DFT results

* Nb8AsP7 (space group Cmm2), +1.6% biaxial strain in the (010) plane, other dimensions held: r²SCAN calculated energy band gap 0.00 eV
* Co1 Cu2 In2 (space group P3m1), at 16 GPa: HSE12s (remark: doubtful: the run may have ended in a false, metastable or unconverged electronic or spin state) DOS near E_F (about ±0.2 eV) 0.327 states/eV per atom, near-E_F spin polarization -45.64 %, largest on-site spin moment 2.320 μ_B
* Mo1 Nb1 P3 V1 (space group R3): MACE-MPA-0 (machine-learned potential) volume 14.4 Å³/atom
* AlBP2 (space group P3m1), +1% uniaxial strain along [1-100]: PET-OMAD-S (machine-learned potential) lattice thermal conductivity (κ_xx + κ_yy + κ_zz)/3 at 300 K 54.10 W/m-K, phonon thermal conductivity κ_ph in the plane normal to c at 300 K 57.05 W/m-K, c-axis lattice thermal conductivity at 300 K 48.19 W/m-K, orientation-averaged phonon thermal conductivity at 300 K for isotopically pure material 54.84 W/m-K
* SiGe (space group Fmmm): BEEF-vdW softest optical mode frequency at q = 0 (negative if unstable) 114.2 cm⁻¹
* N2 O1 Ti2 (space group Cmc2_1): LDA (remark: doubtful: it includes the strain energy of another functional's geometry) formation energy per atom -2.03 eV per atom
* Ga3Al2N3P2 (space group R3m): r²SCAN cell length a 3.419 Å, unit cell dimension c 42.60 Å, ρ 4.240 g/cc, average distance from each atom to its closest neighbor 2.002 Å
* In1 Sb1 (space group Cmcm), +1.2% biaxial strain in the (010) plane: SevenNet-0 (machine-learned potential) (remark: doubtful) softest optical mode frequency at q = 0 (negative if unstable) 12.82 cm⁻¹
* H1 O1 Sc1 Se1 (space group P2_1/m): GGA-PBEsol (remark: without LO-TO splitting) highest phonon wavenumber at q = 0 (without LO–TO splitting) 3400 cm⁻¹
* C1 Mg1 Ni1 Rh2 (space group P4/mmm), -2.4% biaxial strain in the (110) plane: GGA-PBEsol volume 11.8 Å³/atom
* Cl6 Rb2 Te1 (space group I4/m): GGA-PBEsol static dielectric constant 8.7
* Hf2 S3 Te3 V1 (space group P3m1), on the lattice of Hf2NbS3Te3: LDA magnetic moment per atom 0.13 μB/atom
* Al1 Zn1 (space group Cm), on the lattice of AlCu: GGA-PBEsol DOS near E_F (about ±0.2 eV) 0.331 states/eV per atom, direction-averaged Drude plasma frequency 11.13 eV, direction-averaged resistivity scaling figure of merit (ρ_0λ) 5.478 10⁻¹⁶ Ω m²
* O1 Sb2 Sr4 (space group I4mm): GGA-PBEsol softest optical mode frequency at q = 0 (negative if unstable) 67.75 cm⁻¹
* HfGeO4 (space group Cmmm): r²SCAN CBM effective mass 0.37 mₑ
* Pb5 Sn1 Te6 (space group C2/m), +1.5% biaxial strain in the (100) plane: r²SCAN volume 35.0 Å³/atom
* bcc Ta, +2.25% shear strain between [110] and [001]: HSE calculated energy band gap 0.00 eV; vs experiment: unstrained Ta (Im-3m): band gap 0 eV (a metal, no gap)
* B4 Hf1 Ti1 (space group P6/mmm): r²SCAN volume 9.2 Å³/atom
* Ga1 In1 O6 Sc2 (space group P-3m1), -3% uniaxial strain along [0001], other dimensions held: HSE calculated energy band gap 3.86 eV
* Br6 Ni1 Ra1 (space group R-3m), on the lattice of RaPdBr6: HSE (remark: doubtful) calculated energy band gap 0.81 eV
* Cu8 Nb1 Ta1 Ti2 (space group C2/m), -2% biaxial strain in the (010) plane: PET-OMAD-S (machine-learned potential) softest optical mode frequency at q = 0 (negative if unstable) 77.91 cm⁻¹
* C1 Si1 Ta2 (space group R-3m): HSE DOS near E_F (about ±0.2 eV) 0.531 states/eV per atom, mean carrier speed at the Fermi energy 6.229 10⁵ m/s
* Ca2 Ga1 N1 Pt1 (space group P4/mmm): vdW-DF-cx DOS near E_F (about ±0.2 eV) 0.674 states/eV per atom
* Pb3 S4 Sn1 (space group Amm2): DD-RSH-CAM calculated energy band gap 1.24 eV
* Au1 Ca1 Si1 (space group P-6m2): HSE volume 21.4 Å³/atom
* Ag2 Ga1 Se4 Y1 (space group I-4): PBE0 volume 27.9 Å³/atom
* Se3 W1 (space group Im-3), -3% biaxial strain in the (001) plane: r²SCAN softest optical mode frequency at q = 0 (negative if unstable) 80.93 cm⁻¹
* As1 Pt1 Sr1 (space group Fdd2): WC DOS near E_F (about ±0.4 eV) 0.418 states/eV per atom
* InSe (space group C2/m): optB86b-vdW calculated direct band gap 0.687 eV; vs experiment: InSe (layered): smallest direct gap 1.42 eV (optical)
* Cu1 S1 Se2 Sn1 Y1 (space group Cc), +1.2% biaxial strain in the (100) plane: r²SCAN calculated energy band gap 1.48 eV
* As1 Bi2 Cd3 Sb3 Sn3 (space group Cm): HSE volume 34.8 Å³/atom
* CsCl-type ZrRu: PET-OMAD-S (machine-learned potential) Poisson's ratio (Voigt–Reuss–Hill average) 0.316, polycrystalline longitudinal elastic wave velocity v_l 5.500 km/s, transverse wave speed c_T in a polycrystalline solid 2.854 km/s, θ_D from elastic constants 371.0 K